Simulation summary

crystal & space group & system & functional & result & lab value \\
\hline
Cu$_2$GeS$_3$ & #44 & - & DFT-HSE06 & DOS near E$_F$ (about ±0.4 eV) 0.011 states/eV per atom & - \\
MgLa2YO & P4/mmm & neutral Y-on-La antisite, 30-atom cell & DFT (LDA) & DOS near E$_F$ (about ±0.4 eV) 0.875 states/eV per atom & - \\
intermetallic TaPt$_2$Al$_5$ & #69 & - & r²SCAN+rVV10+SOC & DOS near E$_F$ (about ±0.4 eV) 0.293 states/eV per atom & - \\
TiSiC2 & Pmc21 & - & DFT-PBEsol & formation energy per atom -0.14 eV atom⁻¹ & - \\
intermetallic Hf$_3$Pt$_2$NiAl$_3$ & #157 & neutral antisite Ni on the Pt sublattice (Ni$_{Pt}$), 27-site supercell & DFT-r2SCAN & DOS near E$_F$ (about ±0.4 eV) 0.336 states/eV per atom & - \\
intermetallic TaPd$_3$ & #194 & - & PET-OMat-S (machine-learned potential) & formation energy per atom -0.46 eV atom⁻¹ & TaPd3 (I4/mmm): formation enthalpy -144.4 kJ/mol, or -0.3742 eV/atom (direct synthesis calorimetry at 1473 K) \\
fergusonite LuNbO$_4$ & - & Na substitutional on Nb (Na$_{Nb}$), sublattice concentration 1/4 & r²SCAN+rVV10 & substitution energy 12.49 eV & - \\
PdNb$_2$S$_4$Se$_2$ & #12 & 2D slab, thickness 1 layer & DFT (LDA) & DOS near E$_F$ (about ±0.2 eV) 0.177 states/eV per atom & - \\